HSE gives rubidium magnesium bromide (RbMgBr3) (P6_3/mmc, hexagonal) a calculated Eg of 5.23 eV.
r2SCAN+U gives copper manganese vanadium oxide (CuMnVO4) (Cmcm, orthorhombic) a density of 4.76 g/cm^3 and an E_hull (compound itself excluded from the hull) of 9 meV/atom.
r²SCAN gives perovskite BaUS3 a mean atomic volume of 28.5 Å³ per atom. In experiments on BaUS3 (Pnma), the volume is 27.70 Å³/atom (100 K, diffraction).
HSE predicts that half-Heusler ZrCoBi has a calculated direct band gap of 2.31 eV and a calculated electronic band gap Eg with SOC included of 1.26 eV.
r²SCAN predicts that the (211) face of copper ruthenium oxide (Cu3Ru4O12) (Im-3, cubic) has a surface energy per unit area of 1.51 J/m².
r²SCAN predicts that Na2CdSiO4 (Pc) has a formation enthalpy of -2.23 eV atom⁻¹.
r²SCAN gives silver beryllium tin telluride (Ag2BeSnTe4) (I-4, tetragonal) a formation enthalpy of -0.24 eV atom⁻¹.
r²SCAN predicts that PrMn4Al8 intermetallic (I4/mmm, tetragonal) (remark: 4f moments left out) has a largest local moment of 2.89 μ_B, a saturation magnetisation μ_0M_s of 0.00 T, a Fermi-level spin polarization magnitude of 0.00 % and a lowest energy among non-FM spin configurations, referenced to FM of -5 meV per magnetic atom.
GGA-PBEsol predicts that lanthanum rhodium boride (La2Rh6B) (Fm-3m, cubic) has a total magnetic moment per atom of 0.00 μB per atom.
r²SCAN predicts that chalcopyrite CdSiAs2 (I-42d) has a density of 5.03 g/cm^3, an E_hull (compound itself excluded from the hull) of -48 meV/atom and an atomisation energy per atom of 3.07 eV atom⁻¹. In experiments on CdSiAs2 (I-42d), the density is 5.12 g/cm³ (chalcopyrite, from lattice constants).
r²SCAN gives the (101) face of Zr2Al3 intermetallic (Fdd2, orthorhombic) a surface energy per unit area of 1.87 J/m².
diffusion Monte Carlo on cohesion (with LDA's fixed nodes) predicts that hexagonal lithium borohydride (P6_3mc, hexagonal) has a cohesive energy E_coh from diffusion quantum Monte Carlo of 3.19 eV atom⁻¹.
r²SCAN predicts that phi-Mn3Al10 (no spin) has a formation enthalpy of -0.14 eV atom⁻¹.
r²SCAN gives the (11-20) surface of C14 Laves phase ScTc2 (P63/mmc) a surface energy per unit area of 2.38 J/m².
HSE gives potassium sodium gallium phosphide (K2NaGaP2) (Ibam, orthorhombic) a calculated direct band gap of 2.16 eV.
r2SCAN+rVV10 gives chalcopyrite BeSnAs2 (I-42d, tetragonal) a total magnetic moment per atom of 0.00 μB per atom.
r2SCAN+U gives Zn2VO4 (Imma) a mean atomic volume of 10.6 Å³ per atom.
r²SCAN predicts that the (131) surface of Ti5NbC6 (C2/m) has a surface energy per unit area of 1.68 J/m².
r2SCAN+U predicts that potassium vanadium oxide (KV3O7) (Pmmn, orthorhombic) has a formation enthalpy of -2.43 eV atom⁻¹.
spin-polarised G0W0@r2SCAN predicts that calcite-type VBO3 (R-3c) (start: r²SCAN) has a r²SCAN-based G₀W₀ offset of the lowest unoccupied d level above the conduction band edge of 0.00 eV.
HSE predicts that Ca4 K2 O21 Si8 (P-1, triclinic) has a calculated direct band gap of 6.41 eV.
r²SCAN predicts that AgO (silver(II) oxide) (P4_2/mmc, tetragonal) has a density of 7.08 g/cm^3, an E_hull (compound itself excluded from the hull) of -32 meV/atom, an atomisation energy per atom of 3.01 eV atom⁻¹ and a N(EF) of 0.42 per eV per atom. Experiment gives AgO (P21/c) a density of 7.44 g/cm³ (293 K).
the RPA on formation and cohesion (on r2SCAN's orbitals) predicts that Na4P2S6 (C2/m) has a RPA cohesive energy of 3.29 eV atom⁻¹ and an E_f (RPA) of -1.03 eV atom⁻¹.
r²SCAN predicts that lithium cadmium oxide (Li4CdO3) (R-3m, rhombohedral) has a mean atomic volume of 9.3 Å³ per atom.
r²SCAN predicts that B1 Hf4 N3 (P6_3/mmc, hexagonal) has a mean atomic volume of 12.3 Å³ per atom.
r2SCAN+U predicts that CuMn2(PO4)2 (P-1) has a total magnetic moment per atom of 0.69 μB per atom.
HSE predicts that Li5 O5 Sb1 (C2/m, monoclinic) has a calculated direct band gap of 5.31 eV.
r²SCAN predicts that FeGa3 (P42/mnm) has a mean atomic volume of 15.5 Å³ per atom. Experiment gives FeGa3 (P42/mnm) a volume of 16.12 Å³/atom (diffraction).
r²SCAN predicts that the (111) face of MnFeCo2 intermetallic (P4/mmm, tetragonal) has a surface energy per unit area of 2.64 J/m².
r²SCAN predicts that MnCo3Ga4 intermetallic (P4/mmm, tetragonal) (remark: not an altermagnet) has a maximum spin polarization of the current over all directions of 0.00 %, a maximum altermagnetic spin splitting of 0.00 eV and an average altermagnetic spin splitting of 0.000 eV.
r²SCAN gives orthorhombic perovskite calcium titanate a calculated Eg of 2.83 eV. In experiments on it, the band gap is 3.6 eV (approximate).
r2SCAN+rVV10 gives the (111) surface of Sr2AuSb (Fm-3m) an ionization energy of 3.01 eV.